Computed values

Compound, Space group, observed, Functional, Cell volume per atom [A^3/atom]
HfO2, P3221, HfO2 (P21/c): volume 11.53 Å³/atom (diffraction), DFT (PBEsol), 24